Compound  Space group  System  Method  Atomic volume [Å³ per atom]  observed
GeSnO<sub>2</sub>I<sub>2</sub>  P4mm  -  rev-vdW-DF2  22.3  -
PdFe<sub>15</sub>  Pm-3m  -  MACE-MPA-0 (machine-learned potential)  12.1  -
Ti<sub>2</sub>HfTaC<sub>2</sub>N<sub>2</sub>  C2/m  -  r²SCAN  10.7  -
Ba2IrAu  R3m  -  r²SCAN  38.8  -
TaW<sub>5</sub>  C2/m  -  r2SCAN+D3(BJ)+SOC  16.0  -
BiTaO<sub>4</sub>  C2/m  -  rev-vdW-DF2  14.4  BiTaO4 (Pnna): volume 13.72 Å³/atom (diffraction)
Mg<sub>12</sub>Ag<sub>2</sub>AlGa  Cmmm  +0.5% isotropic strain within the (001) plane  PET-OMat-S (machine-learned potential)  21.1  -
NiAs-type NbS  P63/mmc  -0.75% uniaxial strain along [11-20]  r2SCAN+SOC  15.6  unstrained NbS (P63/mmc): volume 15.42 Å³/atom (diffraction)
Co2Cu5Ni5  C2/m  +1.5% biaxial strain in the (001) plane  EAM (force field)  11.4  -
CrAlF6  P4/mmm  P4/mmm order with 33% unlike pairs  HSE06  12.8  -
LiBi<sub>2</sub>NbO<sub>6</sub>  R3  -  PBE0  13.5  -
Ti<sub>2</sub>CuAl  Pmmm  at p = 12 GPa  PBEsol  13.6  -
La<sub>4</sub>AgS<sub>7</sub>  C2/m  -  r²SCAN  25.2  -
MgB<sub>4</sub>  Pnma  +2.4% isotropic strain within the (100) plane  SevenNet-0 (machine-learned potential)  9.1  unstrained MgB4 (Pnma): volume 9.04 Å³/atom (diffraction)
MnB2  P6/mmm  -  LDA  7.2  volume 7.92 Å³/atom (diffraction)
Sc<sub>3</sub>Li<sub>4</sub>  I4/mmm  -  HSE03  21.5  -